Formula & Symmetry & System & experimental value & Functional & Remark & Result \\
\hline
ordered Mg$_{0.8}$Zn$_{0.2}$Se & R3m, No. 160 & vanadium at the Mg position, position 3a, x/a = 0, y/b = 0, z/c = 0.4 & - & HSE06 & - & (+1/0) charge transition level above the VBM 1.64 eV; (+1/0) charge transition level below the CBM 1.40 eV \\
Sn$_{0.857}$Pt$_{0.143}$Se$_2$ & P$\bar{3}$m1, No. 164 & configurationally random alloy & - & r²SCAN+rVV10 & - & average Sn–Se nearest-neighbor distance 2.71 Å; average Pt–Se nearest-neighbor distance 2.52 Å \\
Re2Se3S & P-1 & - & - & r²SCAN+rVV10 & - & shortest Re–S distance 2.34 Å; shortest Re–Se distance 2.42 Å \\
Nb$_3$Ru$_5$B$_2$ & P4/mbm, No. 127 & (110)-oriented surface, top layer half a plane of Ru, then B & - & r2SCAN & - & work function 4.16 eV \\
orthorhombic tantalum(V) nitride & - & - & density = 9.85 g/cm³, formation enthalpy = -849.8 kJ/mol, or -1.101 eV/atom (powder, high-temperature oxide melt drop solution calorimetry) & r2SCAN & - & E$_{hull}$ 0.0 meV atom⁻¹; crystal binding energy relative to isolated atoms 7.25 eV/atom; density ρ 9.95 g/cm^3; energy of formation including the spin-orbit interaction -1.268 eV/atom \\
Ca$_2$AlMoO$_6$ & P2$_1$/c, No. 14 & (001)-oriented surface, top layer half a plane of Ca$_2$O$_2$, then 2 O & - & r²SCAN+U & - & outward relaxation of surface Ca atoms relative to the slab center -0.34 Å; outward relaxation of surface O atoms relative to the slab center -0.07 Å \\
HfSiO4 & I41/amd & Si on Hf's site next to Y on Hf's site & - & HSE06 & - & E$_b$ (positive means attraction) for Si$_{\mathrm{Hf}}$ (q = +1) + Y$_{\mathrm{Hf}}$ (q = -1) → (Si$_{\mathrm{Hf}}$-Y$_{\mathrm{Hf}}$) (q = 0) 0.64 eV; E$_b$ (positive means attraction) for Si$_{\mathrm{Hf}}$ (q = 0) + Y$_{\mathrm{Hf}}$ (q = -1) → (Si$_{\mathrm{Hf}}$-Y$_{\mathrm{Hf}}$) (q = -1) 0.11 eV; E$_b$ (positive means attraction) for Si$_{\mathrm{Hf}}$ (q = -1) + Y$_{\mathrm{Hf}}$ (q = -1) → (Si$_{\mathrm{Hf}}$-Y$_{\mathrm{Hf}}$) (q = -2) 0.07 eV; E$_b$ (positive means attraction) for Si$_{\mathrm{Hf}}$ (q = -2) + Y$_{\mathrm{Hf}}$ (q = -1) → (Si$_{\mathrm{Hf}}$-Y$_{\mathrm{Hf}}$) (q = -3) -0.39 eV \\
half-Heusler TiRhSb & - & (110)-oriented surface, top layer TiRhSb, then TiRhSb, from the bulk band edges & - & HSE06 & - & ionization energy 4.62 eV \\
CuBSe$_2$ & Pna2$_1$, No. 33 & vacant B site (Vac$_{\mathrm{B}}$), at the chemical potential limit most favorable to the defect & - & r²SCAN with HSE06 band edges & - & defect formation energy with E$_F$ halfway between the VBM and CBM -0.27 eV \\
palmierite-type barium orthovanadate & - & vacant vanadium site (Va$_{\mathrm{V}}$), at the chemical potential limit most favorable to the defect & - & r²SCAN with HSE06 band edges & further charges may be stable & formation energy at the VBM for charge state -3 13.98 eV; formation energy at the VBM for charge state -4 18.43 eV; formation energy at the VBM for charge state -5 22.32 eV \\
perovskite SmTiO$_3$ & - & (001)-oriented surface, top layer 2 O, then O, from the bulk band edges & - & HSE06 & 4f levels left out & ionization energy 3.64 eV \\
CaHAsO4·H2O & Pbcn & - & - & r²SCAN+rVV10 & - & calculated VBM–CBM gap 4.97 eV \\